Computed values

Mg₂GeSe₄ (I-4) by HSE06+D3 -> calculated band gap 2.71 eV [experiment: Mg2GeSe4 (orthorhombic, Pnma): band gap = 2.02 eV (single crystal)]
MoSCl (F-43m) by HSE06+D3 -> calculated band gap 1.91 eV
LiGe₂N₃ (Cc) by DFT-HSE06 -> calculated band gap 3.58 eV [experiment: LiGe2N3 (Cmc21): optical gap = 3.9 eV (at room temperature, by diffuse reflectance, on a powder)]
SrMg₂Sb₂ (P-3m1) by DFT-r2SCAN -> calculated band gap 1.36 eV
Pt₆Bi₂P (I4/mmm) by DFT-r2SCAN -> calculated band gap 0.00 eV
TlBiO2Cl2 (Pmma) by DFT-HSE06 -> calculated band gap 1.78 eV
LaLuS3 (Pnma) by DFT-HSE06 -> calculated band gap 3.38 eV
Li₅Si₂BO₈ (Pc) by DFT-r2SCAN -> calculated band gap 6.29 eV
sudburyite (palladium antimonide) (P6₃/mmc) by r²SCAN+rVV10 -> calculated band gap 0.00 eV [experiment: band gap = 0 eV (B8_1, a metal, no gap)]
LuCoGa₅ (P4/mmm) by DFT-r2SCAN -> calculated band gap 0.00 eV [experiment: band gap = 0 eV (a metal, no gap)]
TcO₃F (pertechnetyl fluoride) (P2₁) by DFT-HSE06 -> calculated band gap 3.42 eV
Rb₂Zn₃O₄ (C2/c) by DFT-HSE06 -> calculated band gap 3.20 eV
PoOBr₂ (Cmcm) by r²SCAN+rVV10 -> calculated band gap 0.28 eV
scheelite SrWO4 (I41/a) by DFT-HSE06 -> calculated band gap 6.05 eV
Sr₂ZnO₂Cl₂ (I4/mmm) by DFT-HSE06 -> calculated band gap 3.36 eV [experiment: band gap = 3.66 eV (powder, 295 K, diffuse reflectance)]
LaSBr (P21/c) by TASK -> calculated band gap 3.70 eV
SrAlSi (P-6m2) by DFT-r2SCAN -> calculated band gap 0.00 eV [experiment: SrAlSi (phase not stated): band gap = 0 eV (a metal, no gap)]
InOBr (indium oxybromide) (Pmmn) by DFT-HSE06 -> calculated band gap 3.32 eV
C14 LuMg₂ by DFT-r2SCAN -> calculated band gap 0.00 eV
ferruccite (NaBF4) (Cmcm) by DFT-HSE06 -> calculated band gap 10.58 eV
TiSnF₆ (P-1) by r²SCAN+rVV10 -> calculated band gap 2.82 eV
La₂CuNbO₆ (P2₁/c) by DFT-HSE06 -> calculated band gap 2.73 eV
MgIn₂Se₄ (magnesium indium selenide) (I-4) by DD-RSH-CAM with spin-orbit coupling -> calculated band gap 2.66 eV
LiNiIn₂ (Fm-3m) by r²SCAN+rVV10 -> calculated band gap 0.00 eV
stannite Cu2ZnSiTe4 (I-42m) by DFT-HSE06 -> calculated band gap 1.04 eV [experiment: band gap = 1.47 eV (stannite, 300 K, direct)]
LaAsS (Pnma) by DFT-r2SCAN -> calculated band gap 0.00 eV
RbLuSe₂ (P6₃mc) by DFT-HSE06 -> calculated band gap 2.89 eV
U₂PtC₂ (I4/mmm) by DFT-r2SCAN -> calculated band gap 0.00 eV [experiment: band gap = 0 eV (a metal, no gap)]
PbGeS3 (P21/c) by DFT-HSE06 -> calculated band gap 2.70 eV [experiment: band gap = 2.4 eV (monoclinic)]
Zn2GeS4 (I-4) by DFT-HSE06 -> calculated band gap 3.14 eV
Li2SiO3 (C2221) by DD-RSH-CAM -> calculated band gap 9.97 eV
gunningite (ZnSO₄·H₂O) by DFT-HSE06 -> calculated band gap 6.63 eV